crystal, symmetry, system, functional, remark, result, experiment
tetragonal dicobalt boride, No. 140, "vanadium-on-cobalt substitution, with 25% vanadium", OFR2, -, density of states within about 0.4 eV of the Fermi energy 0.752 states/eV per atom; spin polarization P close to the Fermi level -2.85 %; net magnetic moment of the simulation cell (spin only) 3.435 μ_B; largest on-site spin moment 1.164 μ_B, -
tetragonal Ba3Ru2O7, No. 139, "chlorine-on-oxygen substitution (site 2 of 3), with 7.14% chlorine", DFT-r2SCAN, -, density of states within about 0.4 eV of the Fermi energy 0.255 states/eV per atom; spin polarization P close to the Fermi level -76.05 %; net magnetic moment of the simulation cell (spin only) 9.211 μ_B; largest on-site spin moment 1.764 μ_B, -
monoclinic Cd3ZnSe3Te, No. 6, "mercury-on-zinc substitution, 1 of 4 replaced", DFT-HSE06, -, substitutional energy 0.96 eV, -
rhombohedral MnRuFeAl, No. 160, "neutral vacancy on the iron sublattice, calculated in a cell of 32 atoms", BLYP, -, spin polarization P close to the Fermi level -4.17 %; net magnetic moment of the simulation cell (spin only) 0.509 μ_B; largest on-site spin moment 2.375 μ_B, -
monoclinic Ta4MoS3Se7, No. 8, "antimony-on-sulfur substitution (site 1 of 3), 1 of 9 replaced", rVV10, -, substitutional energy 2.57 eV, -
(100) TlSe-type InGaTe2 surface, -, thickness t = 12.4 Å, r²SCAN+rVV10, -, ionization potential 5.10 eV, -
monoclinic bismuth selenide iodide, No. 11, "isolated sheet, 1 layer thick", HSE12, -, conduction band minimum below the vacuum level 4.34 eV, "BiSeI (Pnma): electron affinity 4.1 eV (film, UPS ionisation energy minus the measured optical gap)"
(10-10) trigonal Y3AsS2 surface, No. 164, thickness t = 6.8 Å, DFT-r2SCAN, doubtful, vacuum work function 3.50 eV, -
tetragonal Mg2Cd3S5, No. 119, -, DFT-HSE06, -, cell length a 4.104 angstrom; c lattice constant 28.88 angstrom; mass per unit volume 3.729 g/cc; mean nearest-neighbour (NN) spacing 2.491 angstrom; min. internuclear distance 2.456 angstrom, -
(001) cubic CoAl12 surface, No. 204, thickness t = 11.1 Å, DFT (LDA), doubtful: it includes the strain energy of another functional's geometry, surface energy σ 1.15 J/m², -
cubic Ti6Co7Al16, No. 225, "scandium-on-titanium substitution, 1 of 6 replaced", DFT-PBEsol, -, density of states within about 0.4 eV of the Fermi energy 0.728 states/eV per atom; spin polarization P close to the Fermi level -3.13 %; net magnetic moment of the simulation cell (spin only) 2.159 μ_B; largest on-site spin moment 0.230 μ_B, -
Ca2LaTaO6, R-3, "Zr substituting for Ta, 1 in 7", DFT-r2SCAN, -, computed largest gap near EF 4.308 eV; computed HOMO-LUMO energy gap ΔEHL 0.000 eV, -